Within hybrid DFT (HSE06), LiAuC2 in P-6m2 is found to have a calculated band gap of 2.1 eV. Within DD-RSH-CAM with spin-orbit coupling, SrGa2AsH2 in Cm is found to have a calculated band gap of 1.5 eV. Within hybrid DFT (HSE06), SrBi2Po4 in #166 is found to have a calculated band gap of 0.4 eV. Be4AlAsSe4 in #82 was studied in hybrid DFT (HSE06), where its calculated band gap equals 2.8 eV. Within hybrid DFT (HSE06), sodium hexafluoroscandate (Na3ScF6) in #225 is found to have a calculated band gap of 7.9 eV. Cs2CaI4 in I4/mmm was studied in hybrid DFT (HSE06), where its calculated band gap equals 4.8 eV. Within DFT (r2SCAN), Co4As3P9 in R3 is found to have a calculated band gap of 0.0 eV. Within hybrid DFT (HSE06), RbLiSe in #129 is found to have a calculated band gap of 3.4 eV. Within hybrid DFT (HSE06), IrSiP in #31 is found to have a calculated band gap of 0.5 eV. Y3Cu3Sb4 in I-43d was studied in hybrid DFT (HSE06), where its calculated band gap equals 0.6 eV. NaAlP2S6 in #163 was studied in hybrid DFT (HSE06), where its calculated band gap equals 3.6 eV. Within r2SCAN+rVV10, Li4Zn5Si3 in #25 is found to have a calculated band gap of 0.0 eV. calcium cyanate (CaC2O2N2) in #161 was studied in hybrid DFT (HSE06), where its calculated band gap equals 5.4 eV. Within DFT (r2SCAN), YbRhIn5 in #123 is found to have a calculated band gap of 0.0 eV. 1T-SnSeS was studied in hybrid DFT (HSE06), where its calculated band gap equals 1.6 eV. Experimentally, SnSeS (alloy, P-3m1) has a band gap of 1.59 eV (nanostructure, diffuse reflectance). Within hybrid DFT (HSE06), Li4SrN2 in #141 is found to have a calculated band gap of 1.9 eV. Within hybrid DFT (HSE06), KNbSiO5 in P41 is found to have a calculated band gap of 4.9 eV. T′-La2PdO4 in #139 was studied in hybrid DFT (HSE06), where its calculated band gap equals 0.6 eV. Na9Ca3O4 in #166 was studied in DFT (r2SCAN), where its calculated band gap equals 0.0 eV. gamma-germanium selenide was studied in hybrid DFT (HSE06), where its calculated band gap equals 0.2 eV. In experiments on GeSe (P63mc), the optical gap is 0.5 eV (nanostructure, doped, 295 K, synchrotron FTIR absorbance). Ga2Al2SbAs3 in #42 was studied in hybrid DFT (HSE06), where its calculated band gap equals 1.4 eV. TiAl2 in #139 was studied in DFT (r2SCAN), where its calculated band gap equals 0.0 eV. Hg2GeSe2S2 in #4 was studied in hybrid DFT (HSE06), where its calculated band gap equals 1.6 eV. Within hybrid DFT (HSE06), Rb3PdF5 in P4/mbm is found to have a calculated band gap of 4.7 eV. NaLuTi2O6 in #31 was studied in DFT (r2SCAN), where its calculated band gap equals 2.9 eV. Within DFT (r2SCAN), ScHfBTe in #186 is found to have a calculated band gap of 0.0 eV. Within hybrid DFT (HSE06), Zn4SbBr5 in Pmm2 is found to have a calculated band gap of 1.2 eV. Within hybrid DFT (HSE06), magnesium tin nitride (MgSnN2) in #166 is found to have a calculated band gap of 3.2 eV. When MgSnN2 (alloy, Fm-3m) is measured, the band gap is 2.3 eV. Within r2SCAN+rVV10, BaCaTe2S6 in #146 is found to have a calculated band gap of 1.6 eV. CaNiF6 in R-3 was studied in r2SCAN+U, where its calculated band gap equals 2.4 eV. Na2Sr2O3 in #166 was studied in hybrid DFT (HSE06), where its calculated band gap equals 4.6 eV. samarium niobate (SmNbO4) in #15 was studied in DFT (r2SCAN) (remark: 4f levels left out), where its calculated band gap equals 4.2 eV. Experimentally, it has a band gap of 4.95 eV (monoclinic fergusonite, powder, UV-vis diffuse reflectance).